With PBEsol, we obtain for GaNi₂Sb in Pmn2₁, No. 31 a formation energy from the elements of -0.29 eV atom⁻¹.

Calculations on GeSb₂S₄ in R3m, No. 160 with r2SCAN (remark: doubtful: it includes the strain energy of another functional's geometry) yield a formation energy from the elements of -0.19 eV atom⁻¹.

Calculations on SnHfSi2O8 in Imm2 with r2SCAN yield a formation energy from the elements of -2.68 eV atom⁻¹.

Calculations on InTlGeCl₃I₃ in R3m, No. 160 with PET-OMat-S (machine-learned potential) yield a formation energy from the elements of -0.74 eV atom⁻¹.

With PET-OMat-S (machine-learned potential), we obtain for PtSeTe in P3m1, No. 156 a formation energy from the elements of -0.40 eV atom⁻¹.

Calculations on GaAlIn₈As₁₀ in Pm, No. 6 with LDA (remark: doubtful: it includes the strain energy of another functional's geometry) yield a formation energy from the elements of -0.21 eV atom⁻¹.

With PBE+D3(BJ), we obtain for Mo₂WS₃Se₃ in Cm, No. 8 a formation energy from the elements of -0.83 eV atom⁻¹.

Calculations on AlSc₂InO₆ in R3, No. 146 with revPBE (remark: doubtful: it includes the strain energy of another functional's geometry) yield a formation energy from the elements of -2.67 eV atom⁻¹.

Calculations on sodium triselenide in Cmc2₁, No. 36 with vdW-DF-cx yield a formation energy from the elements of -0.67 eV atom⁻¹.

Calculations on Zn₄S₃Te in Amm2, No. 38 with PBEsol yield a formation energy from the elements of -0.66 eV atom⁻¹.

With r2SCAN, we obtain for CoNiPd2Si8 in Pmmm a formation energy from the elements of -0.28 eV atom⁻¹.

With r2SCAN, we obtain for CaCu5-type Co₅La (remark: doubtful: it includes the strain energy of another functional's geometry) a formation energy from the elements of 0.04 eV atom⁻¹.

With SCAN, we obtain for theta-Al2O3 in C2/m (remark: doubtful: it includes the strain energy of another functional's geometry) a formation energy from the elements of -3.40 eV atom⁻¹. Experimentally, Al2O3 (corundum, R-3c) has a formation enthalpy of -1675.7 kJ/mol (single crystal, 298.15 K, combustion calorimetry).

With PBE, we obtain for Ga₂In₃P₄As in R3m, No. 160 a formation energy from the elements of -0.28 eV atom⁻¹.

With MACE-MPA-0 (machine-learned potential), we obtain for SiGe₂N₄ in I-42d, No. 122 a formation energy from the elements of -0.37 eV atom⁻¹.

With PET-OMAD-S (machine-learned potential), we obtain for TiPd3Si3Ge in Pm a formation energy from the elements of -0.53 eV atom⁻¹.

Calculations on a 2D form of VHfS₄ in C2/m, No. 12 (1 layer) with PBE+D3(BJ) yield a formation energy from the elements of -1.16 eV atom⁻¹.

Calculations on a 2D form of MgGaAlS₄ in R3m, No. 160 (1 layer) with SevenNet-l3i5+D3(BJ) (machine-learned potential) yield a formation energy from the elements of -0.96 eV atom⁻¹.

Calculations on lithium metatitanate in C2/c, No. 15 with LDA (remark: doubtful: it includes the strain energy of another functional's geometry) yield a formation energy from the elements of -2.93 eV atom⁻¹. In experiments on Li2TiO3 (A), the formation enthalpy is -1670.7 kJ/mol (298 K).

Calculations on Ca₂PbF₆ in P-3m1, No. 164 with r2SCAN+rVV10+SOC (remark: doubtful: it includes the strain energy of another functional's geometry) yield a formation energy from the elements of -3.66 eV atom⁻¹.

Calculations on ZrHf₃Sr₄O₁₂ in P4/m, No. 83 with MACE-MPA-0+D3(BJ) (machine-learned potential) yield a formation energy from the elements of -3.60 eV atom⁻¹.

With WC, we obtain for rock-salt SnAs in Fm-3m a formation energy from the elements of -0.12 eV atom⁻¹.

With PBE, we obtain for Ag₃KSe₂ in C2/m, No. 12 a formation energy from the elements of -0.42 eV atom⁻¹.

Calculations on InAl₅Sb₆ in P31m, No. 157 with r2SCAN (remark: doubtful: it includes the strain energy of another functional's geometry) yield a formation energy from the elements of -0.24 eV atom⁻¹.

Calculations on AlInSc₃N₅ in I4mm, No. 107 with PBEsol yield a formation energy from the elements of -1.41 eV atom⁻¹.

Calculations on Cu₄Ni in C2/m, No. 12 with MACE-MPA-0 (machine-learned potential) yield a formation energy from the elements of 0.00 eV atom⁻¹.

Calculations on AlCu₂Mo in P4/mmm, No. 123 with PET-OMAD-S (machine-learned potential) (remark: doubtful: it relaxed to a cell whose proportions differ from the given one's by over 8%) yield a formation energy from the elements of 0.02 eV atom⁻¹.

Calculations on NbTaNa₂O₆ in R3, No. 146 with LAK (remark: doubtful: it includes the strain energy of another functional's geometry) yield a formation energy from the elements of -2.86 eV atom⁻¹.

Calculations on BaSeS in Cc, No. 9 with PBE yield a formation energy from the elements of -1.39 eV atom⁻¹.

Calculations on L12 Fe₃Al in Pm-3m, No. 221 with LDA (remark: doubtful: it includes the strain energy of another functional's geometry) yield a formation energy from the elements of -0.18 eV atom⁻¹. In the lab, Fe3Al (Fm-3m) shows a formation enthalpy of -78 kJ/mol (assessed experimental data).

Calculations on strontium diazenide in I4/mmm, No. 139 with LDA yield a formation energy from the elements of -1.12 eV atom⁻¹.

Calculations on In₇P₂As₅ in R3m, No. 160 with LDA (remark: doubtful: it includes the strain energy of another functional's geometry) yield a formation energy from the elements of -0.20 eV atom⁻¹.